Simulation summary

compound; symmetry; system; lab value; functional; remark; result
SrRhAs; P6_3/mmc, no. 194; -; -; GAM; -; "electronic DOS in a window of about ±0.2 eV centered on the Fermi energy 1.019 states/eV per atom; modulus of rigidity (Hill average) 23.69 GPa; E_Hill 62.92 GPa; elastic stiffness constant C11 120.9 GPa; elastic stiffness constant C12 78.04 GPa; elastic stiffness constant C13 31.90 GPa"
h-BN; -; -; highest zone-centre phonon 1370 cm⁻¹ (hexagonal, Lorentz oscillator parameters from literature infrared data); r2SCAN+rVV10; without LO-TO splitting; maximum zone-center phonon frequency (no LO-TO splitting) 1363 1/cm
KGaSSe; R3m, no. 160; on the lattice of TlGaSSe; -; rVV10; -; lowest zone-center optical phonon frequency (negative if imaginary) -90.06 1/cm
La3Zn2Ge; P4/mmm, no. 123; -; -; r2SCAN; -; ρλ figure of merit for c-axis transport 26.85 10⁻¹⁶ Ω m²
Au2Ag2In; C2/m, no. 12; -; -; r2SCAN+SOC; -; ΔE_f -0.13 eV/atom
Cs2KNaOAt2; Immm, no. 71; -; -; HSE06; doubtful: the cell and its end members may not have kept one structure; ΔH_mix relative to Cs2Na2OAt2 (I4/mmm) and Cs2K2OAt2 (I4/mmm) -4.468 meV per atom
Li4CaSb2; R-3m; -; -; PET-OMat-S+D3(BJ) (machine-learned potential); -; "elastic stiffness constant C44 21.38 GPa; ν (Hill average) 0.169; polycrystalline longitudinal sound velocity 4.515 km/s; S-wave velocity of the polycrystalline material 2.849 km/s; elastic Debye temperature θ_D 341.6 K"
Si; C2/m, no. 12; +2% uniaxial strain along [100]; -; SCC-DFTB (tight binding); -; "E(ε) − E(0) 3.481 meV per atom; uniaxial stress (+ tensile, − compressive) 2.641 GPa"
K2VCl3F; Immm, no. 71; -; -; PBEsol+DMFT; not the ground state; "maximum PM-phase persistent d-shell moment 2.965 μB; largest unscreened (instantaneous) d-shell local moment 3.020 μB"
quartz-type AlAsO4; -; +1.5% biaxial strain in the (0001) plane, other dimensions held; -; HSE06; -; computed min. direct gap 6.312 eV
Ca4Zn; I4/mmm; on the lattice of Sr4Zn; -; r2SCAN; -; electronic DOS in a window of about ±0.2 eV centered on the Fermi energy 1.071 states/eV per atom
CuAl2-type Fe2B; -; at 4 GPa; Fe2B (tetragonal CuAl2-type, I4/mcm) at ambient pressure: ordered moment 1.9 μB (for Fe); v2-sregTM; -; "electronic DOS in a window of about ±0.2 eV centered on the Fermi energy 0.595 states/eV per atom; spin polarization near the Fermi level -15.82 %; largest local magnetic moment (spin contribution) 2.114 μB"